Calculated properties

We ran HSE06 on monoclinic Cd1 Cu2 Ge1 Se4 (Pc) (remark: doubtful) and found that its calculated widest DOS gap near the Fermi level E$_{F}$ is 1.034 eV. In experiments on Cd1 Cu2 Ge1 Se4 (α, stannite type, I-42m), the band gap is 1.29 eV.
When a neutral Ni vacancy in CaNiCuSi2 (I-4m2) (25-atom cell) is calculated with r²SCAN, the density of states N(E) averaged over approximately E$_{F}$ ± 0.4 eV is 0.452 states/eV per atom.
We ran r²SCAN on orthorhombic Ir4 Rh3 (Fmmm) and found that its unit-cell parameter a is 3.825 Å, its lattice parameter b is 3.826 Å, its lattice parameter c is 26.78 Å, its D$_{calc}$ is 18.26 g/cc, its average nearest-neighbour interatomic distance is 2.693 Å and its average bond length from Rh to its 12 closest atoms is 2.711 Å.
We ran HSE06 on rhombohedral S6 Si1 Sn3 (R3) (remark: doubtful: it includes the strain energy of another functional's geometry) and found that its formation energy referenced to the R$\bar{3}$ phases of Si$_{2}$S$_{3}$ and Sn$_{2}$S$_{3}$ is -42.83 meV/atom.
When monoclinic La2 Rh2 Zn1 (C2/c) is calculated with PET-OMAD-S (machine-learned potential), the shear modulus (VRH average) is 16.21 GPa, the Young's modulus (Voigt–Reuss–Hill average) is 45.80 GPa, the Poisson's ratio from the Hill-averaged bulk and shear moduli is 0.412, the longitudinal wave speed c$_{L}$ in a polycrystal is 3.562 km/s, the transverse sound velocity v$_{t}$ of the polycrystalline aggregate is 1.375 km/s and the Θ$_{D}$ (elastic) is 167.6 K.
When the (110) surface of sphalerite ZnTe (thickness t = 8.6 Å) is calculated with LAK, the ionization potential (IP) is 5.39 eV. When the (110) surface of ZnTe (F-43m) is measured, the ionisation energy is 5.75 eV ((110) face).
We ran r²SCAN on the (10$\bar{1}$0) surface of rhombohedral Hg1 O2 Zn1 (R$\bar{3}$m) (thickness t = 4.6 Å) and found that its E$_{surf}$ is 1.10 J/m².
We ran vdW-DF-cx on monoclinic Mo1 S2 Te2 V1 (Cm) and found that its density of states N(E) averaged over approximately E$_{F}$ ± 0.4 eV is 0.344 states/eV per atom, its spin polarization P close to the Fermi level is -27.45 % and its max. atomic spin moment m$_{s}$ is 0.687 Bohr magnetons.
We ran PBEsol on the (10$\bar{1}$0) surface of hexagonal Pd2 Sc1 Sn1 (P6$_{3}$/mmc) (thickness t = 7.7 Å) and found that its density of states N(E) averaged over approximately E$_{F}$ ± 0.2 eV is 0.716 states/eV per atom.
We ran HSE06 on As substituting for Si in orthorhombic ZnSiN2 (Pna21) (1 in 8) and found that its calculated widest DOS gap near the Fermi level E$_{F}$ is 2.600 eV, its calculated highest occupied to lowest unoccupied eigenvalue gap is 1.146 eV, its total magnetic moment per cell is 1 Bohr magnetons and its max. atomic spin moment m$_{s}$ is 0.244 Bohr magnetons.
When the (100) surface of tetragonal Co1 P1 Rh1 (P4/nmm) (thickness t = 8.7 Å) is calculated with SevenNet-l3i5 (machine-learned potential), the E$_{surf}$ is 1.78 J/m².
When Hg$_\text{In}$ in hexagonal Co1 In1 Ni2 Sb1 (P$\bar{6}$m2) (substituted fraction x = 1/6) is calculated with MACE-MPA-0 (machine-learned potential), the ΔE$_{sub}$ is 1.08 eV.